DFT results

Calculations on LaPd4P2 [P42/mnm, No. 136] with r2SCAN meta-GGA yield a volume of 16.7 Å³ per atom. When Bi2Te3 (R-3m) is measured, the volume is 33.95 Å³/atom (diffraction). Calculations on rhombohedral bismuth(III) telluride with r2SCANh yield a volume of 36.3 Å³ per atom. Calculations on Sc4BiS2 [Cmcm, No. 63] with r2SCAN meta-GGA yield a volume of 20.9 Å³ per atom. With r2SCAN meta-GGA, we obtain for TbPt2Cu3 [P6/mmm, No. 191] a volume of 15.9 Å³ per atom. With r2SCAN meta-GGA, we obtain for K2ZnO2 [Ibam, No. 72] a volume of 16.7 Å³ per atom. With r2SCAN+U, we obtain for Ca8La8Mn7Fe8ZrO48 [P1, No. 1] a volume of 11.5 Å³ per atom. With r2SCAN meta-GGA, we obtain for Zr8CN7 [Fm-3m, No. 225] (no spin) a volume of 12.2 Å³ per atom. Calculations on Ba2MgMoO6 [Fm-3m, No. 225] with r2SCAN meta-GGA yield a volume of 13.3 Å³ per atom.